First-principles data

Q: What does MACE-MPA-0 (machine-learned potential) give for AgInFe4O8 [F-43m] (remark: not the ground state)?
A: The bulk modulus is 137 GPa.

Q: What does PBE+D3(BJ) give for InGa$_3$SeS$_3$ [P3m1]?
A: The mean electron mass is 0.16 m_e.

Task: estimate the DFT (PBEsol) result for gallium nitride (GaN) (-1.5% (11$\bar{2}$0) biaxial strain) (remark: doubtful).
Answer: strain normal to the (11-20) plane 1.037 %

Q: What does PET-MAD-S 1.6 (machine-learned potential) give for α-cristobalite silica?
A: The volume is 14.4 Å³/atom.
Measurements on it find a volume of 14.35 Å³/atom (diffraction).

Q: What does DFT (PBE) give for rock-salt InSb [Fm-3m]?
A: The bulk modulus is 48 GPa.
Measurements on InSb (zincblende, F-43m) find a bulk modulus of 47 GPa.

Task: estimate the DFT (LDA) result for Ag2Cu2PBr [P4mm].
Answer: density 7.264 g/cm³, mean distance to the nearest neighbour 2.442 Å, lattice constant a 3.719 Å, lattice constant c 7.499 Å and mean distance from the Br site to its first shell of neighbours 2.586 Å

Q: What does DFT (r2SCAN) give for R8 silicon [R$\bar{3}$] (uniaxial strain ε = -0.5% along [0001])?
A: The lowest optical phonon at the zone centre (negative if imaginary) is 152.2 cm⁻¹.

Task: estimate the EAM (force field) result for Fe$_7$Co$_5$Ni$_2$ [P2/m].
Answer: shear modulus (Hill average) 60.33 GPa and Young's modulus (Hill average) 161.8 GPa

Task: estimate the DFT (PBEsol) result for a sheet of InCr3O4Cl4 (-0.75% biaxial strain in its plane).
Answer: hole mass (harmonic mean over directions) 0.787 m_e, largest spin moment on one atom 2.843 μB, energy relative to the unstrained cell 1.409 meV/atom and mean in-plane stress, positive in tension -1.226 N/m

Task: estimate the DFT (PBE) result for a freestanding sheet of CoCrS$_2$Br$_2$ (-1% equibiaxial in-plane strain).
Answer: density of states within about 0.2 eV of the Fermi level 0.196 states/eV per atom, spin polarisation near the Fermi level 44.28 %, largest spin moment on one atom 2.645 μB, energy relative to the unstrained cell 2.039 meV/atom and mean in-plane stress, positive in tension -1.142 N/m

Q: What does SevenNet-l3i5 (machine-learned potential) give for CdZn$_3$O$_4$ [P3m1]?
A: The volume is 13.5 Å³/atom.

Q: What does PET-OMat-S (machine-learned potential) give for magnesium sulfide (MgS) [R3m]?
A: The volume is 23.1 Å³/atom.
When MgS (Fm-3m) is measured, the volume is 17.61 Å³/atom (diffraction).